At the DFT (PBEsol) level, Rb2KPdF6 in I4/m shows a mean density of states in a window of roughly ±0.4 eV centred on EF of 0.303 states/eV per atom, a VRH shear modulus G of 11.78 GPa, a Young's modulus (Voigt–Reuss–Hill average) of 31.87 GPa, a second-order elastic constant C11 of 48.90 GPa, a second-order elastic constant C12 of 30.38 GPa and a second-order elastic constant C13 of 23.03 GPa.
At the SevenNet-l3i5 (machine-learned potential) level, CaLaNi2Si4 in Amm2 (+3% biaxial strain in the (100) plane, other dimensions held) shows a ΔE vs. the undeformed cell of 20.94 meV atom⁻¹ and an average in-plane stress (tensile positive) of 5.901 GPa.
At the OFR2 level, AlCa2Rh3 in R-3m shows a mean density of states in a window of roughly ±0.2 eV centred on EF of 0.505 states/eV per atom.
At the r2SCAN meta-GGA level, CuInMgS2Te in Cm shows a density of 4.423 g/cm3, an average nearest-neighbor distance of 2.414 Å, a unit-cell parameter a of 13.56 Å, a b-axis lattice constant of 4.132 Å, a cell length c of 5.838 Å and an interaxial angle β in the conventional cell of 115.1 deg.
According to HSEsol, C2HfMoW in R3m has a calculated electronic band gap of 0.00 eV.
At the BLYP level, CuIrLa in Imma shows a calculated electronic band gap of 0.00 eV.
At the HSE06 hybrid DFT level, Cs2H4Mg in I4/mmm (-0.8% uniaxial strain along [100]) shows a calculated direct band gap of 4.264 eV, a ΔE vs. the undeformed cell of 0.127 meV atom⁻¹ and an axial stress under uniaxial loading (tensile positive) of -0.257 GPa.
At the PET-OMat-S (machine-learned potential) level, Mo2N3TiZr6 in C2/m shows a S-wave velocity of the polycrystalline material of 2.667 km/s and a Debye temperature from elastic constants of 348.2 K.
At the DFT (PBEsol) level, CuHfInRh in F-43m shows a mean density of states in a window of roughly ±0.2 eV centred on EF of 0.603 states/eV per atom, an average band velocity magnitude at EF of 4.228 10⁵ m/s, a VRH shear modulus G of 44.18 GPa, a Young's modulus (Voigt–Reuss–Hill average) of 121.6 GPa, a second-order elastic constant C11 of 191.2 GPa and a second-order elastic constant C12 of 149.1 GPa.
At the PET-MAD-S 1.6 (machine-learned potential) level, AgTi5 in P-6m2 shows an E_f of 0.05 eV/atom.
At the WC level, CaZn4 in I4/mmm (on the lattice of CaAl4) shows a calculated electronic band gap of 0.00 eV.
At the HSE06+D3 level, Al2BrIS2 in P1 shows a calculated electronic band gap of 2.81 eV.
At the DFT (PBEsol) level, Ba2O7Ta2 in C2/m shows a static k value of 10.6.
At the r2SCAN+D3(BJ)-ATM level, AlLa2O6Sc in P-6m2 shows an atomic volume of 17.5 Å^3/atom.
According to DFT (PBEsol), Lu2O2S in P63/mmc has an atomic volume of 15.2 Å^3/atom.
Experiment gives unstrained Ba3Lu4O9 (R3) a band gap of 5.64 eV (powder, diffuse reflectance). At the DFT (PBEsol) level, Ba3Lu4O9 in R32 (-1% biaxial strain in the (0001) plane) shows a calculated electronic band gap of 3.18 eV.